First-principles data

Measurements on KGaCl4 (P21/c) find a volume of 29.23 Å³/atom (297 K, diffraction). r2SCAN+rVV10 predicts that KGaCl4 (space group I-4) has an average volume per atom of 27 Å3/atom.
r2SCAN+U gives Sr2NbMoO6 (space group P2_1/c, monoclinic) a maximum atomic magnetic moment μ_max of 1.64 μB, a volume magnetization μ0M of 0.00 T and a lowest energy among non-FM spin configurations, referenced to FM of -50 meV per magnetic atom.
DFT (r2SCAN) predicts that LiYCoN2 (space group P2_1/c, monoclinic) has an average volume per atom of 11 Å3/atom.
DFT-PBE gives SrRh (space group Pm-3m) an average volume per atom of 24 Å3/atom.
r2SCAN+U predicts that FeGeO3(OH) (space group Pmn2_1, orthorhombic) has a maximum atomic magnetic moment μ_max of 3.96 μB, a volume magnetization μ0M of 0.00 T and a lowest energy among non-FM spin configurations, referenced to FM of -55 meV per magnetic atom.
r2SCAN+U+rVV10 gives MnIn2VI6 (space group P2_1/c, monoclinic) a computed minimum direct band gap of 1.83 eV.
DFT-PBE predicts that Rb2NaRhCl6 (space group Fm-3m, cubic) has a calculated density of 3.11 g/cm^3, an E_compound − E_competing phases of -10 meV atom⁻¹ and an atomization energy per atom of 3.14 eV atom⁻¹.
r2SCAN+U gives V3OF5 (space group Pmn2_1, orthorhombic) a formation energy per atom of -2.9 eV atom⁻¹.